Formula; Space group; System; experiment; Theory; Remark; Result
Rb9In4As7; P-1; -; -; r²SCAN; -; "shear modulus 9 GPa; Young's modulus 23 GPa"
GePdS3; C2/m; -; -; rev-vdW-DF2; -; calculated band gap 1.06 eV
BaLa2O5Zn; I4/mcm; -; optical gap 4.7 eV (roughly, from a Tauc plot for an indirect gap, at an unstated temperature, by diffuse reflectance, on a powder); HSE; -; calculated band gap 4.66 eV
AgO2Y; R-3m; -; -; HSE; -; formation energy -2.37 eV/atom
Ag2HgSSe3Si; Cm; -; -; r2SCAN+rVV10; -; bulk modulus 46 GPa
Bi4Ti3O12; Aea2; (117) surface; -; r²SCAN; -; surface energy 0.92 J/m2
Sc4Ga4Ti7GeNb4Sb4O48; Cm; -; -; r²SCAN; -; calculated band gap 2.74 eV
AlB12Mg2Nb3; P6/mmm; spin-orbit: if heavy; -; anisotropic Eliashberg theory in r2SCAN; -; superconducting temperature by anisotropic Eliashberg theory in r2SCAN, with any correction for spin-orbit coupling 1.8 K
full-Heusler Fe2TiGe; Fm-3m; -; -; r2SCAN+rVV10; -; "shear modulus 153 GPa; Young's modulus 378 GPa"
GaAl2Ge4P3; R3m; temperature: 300; -; Boltzmann equation in PET-MAD, on a structure that the potential relaxed and DFT didn't; -; "share of the lattice thermal conductivity that is tunnelling between modes at 300 K by the Boltzmann equation in a learned potential 0.55 %; share of the heat-carrying phonons' scattering that is by four-phonon collisions at 300 K by the Boltzmann equation in a learned potential 8.9 %; free path beyond which half of the heat is carried at 300 K by the Boltzmann equation in a learned potential 132.2 nm; lattice thermal conductivity along a at 300 K by the Boltzmann equation in a learned potential 34.85 W/(m K); lattice thermal conductivity along b at 300 K by the Boltzmann equation in a learned potential 34.85 W/(m K); lattice thermal conductivity along c at 300 K by the Boltzmann equation in a learned potential 16.20 W/(m K)"
Al3O6V; R3; temperature: 300, grain: 20; -; r2SCAN+U; -; "share of the heat-carrying phonons' scattering that is by four-phonon collisions at 300 K by the Boltzmann equation in r2SCAN+U 2.4 %; free path beyond which half of the heat is carried at 300 K by the Boltzmann equation in r2SCAN+U 41.5 nm"
lithium gallium telluride; Pna2_1; -; -; Meep, on r2SCAN+rVV10 with the gap of HSE06; -; "wire-grid extinction ratio at 248 nm 47.7 dB; wire-grid transmittance at 248 nm 39 %"
columbite nickel niobate(011) surface; -; -; -; r2SCAN+U; perhaps lowered by a distortion; surface energy 1.09 J/m2
Mo5Ru(10-11) surface; P-3m1; -; -; r2SCAN+rVV10; -; surface energy 3.25 J/m2
KN12Si6TaW2; P-62m; -; -; r²SCAN; -; magnetic moment 0.00 μB/atom
Hf2SeTe; P-6m2; -; -; HSE; -; calculated band gap 0.00 eV
As3RbSi3; Pmn2_1; -; -; r2SCAN+rVV10; -; magnetic moment 0.00 μB/atom
Cs7Ag4; C2/m; spin-orbit: if heavy; -; linear response in r2SCAN; relaxed again to a volume 9% larger than its try's; electron-phonon coupling λ in r2SCAN, with any correction for spin-orbit coupling 0.16
Mg4Ag3; I4/mmm; -; -; r²SCAN; -; magnetic moment 0.00 μB/atom
Hf2MoTe2; I4/mmm; -; -; r2SCAN+rVV10; -; magnetic moment 0.00 μB/atom
Ag3Cd3In; Ama2; -; -; GGA-PBEsol; -; magnetic moment 0.00 μB/atom
Nb2SiTe4; P-1; temperature: 300; -; Boltzmann equation in the hybrid HSE06+D3; k-mesh untested; "mean lattice thermal conductivity at 300 K by the Boltzmann equation in HSE06 13.06 W/(m K); lattice thermal conductivity in its worst direction at 300 K by the Boltzmann equation in HSE06 3.41 W/(m K); ratio of the best direction's lattice thermal conductivity to the worst's at 300 K by the Boltzmann equation in HSE06 5.46"
FO4Sm3; R-3m; temperature: 300; -; r²SCAN; -; lattice thermal conductivity along c at 300 K by the Boltzmann equation in r2SCAN 2.78 W/(m K)
CaMo6S8; R-3; -; -; linear response in r2SCAN; -; electron-phonon coupling λ 1.82
pyrite-type zinc diselenide; Pa-3; -; -; r²SCAN; -; magnetic moment 0.00 μB/atom
Li2O6TiW; R3; -; -; r2SCANh; -; "calculated least direct gap 5.01 eV; density 5.44 g/cm³"
CsGaHf2O6; Immm; -; -; r2SCANh; -; calculated band gap 5.50 eV
CuSe4Tl; P2_12_12_1; -; -; r2SCAN+rVV10; -; calculated least direct gap 0.77 eV
Rb4Re2O9; C2; no spin; -; r2SCAN0; -; calculated band gap 5.11 eV
BeMgS2; I-42d; temperature: 300; -; Boltzmann equation in r2SCAN+rVV10; -; "mean lattice thermal conductivity at 300 K by the Boltzmann equation in r2SCAN 24.11 W/(m K); lattice thermal conductivity in r2SCAN with dispersion forces at 300 K in the worst direction 21.3 W/(m K); ratio of the best direction's lattice thermal conductivity to the worst's at 300 K by the Boltzmann equation in r2SCAN 1.20; mean width of the phonons, as a share of their frequency, at 300 K by the Boltzmann equation in r2SCAN 0.58 %; share of the lattice thermal conductivity that is tunnelling between modes at 300 K by the Boltzmann equation in r2SCAN 1.02 %"
AgF12Ni4; Pnnn; -; -; r²SCAN; the magnetic order is undecided; magnetic moment 0.06 μB/atom
GeSi2O6; C2; -; -; r²SCAN; -; volume 12.9 Å³/atom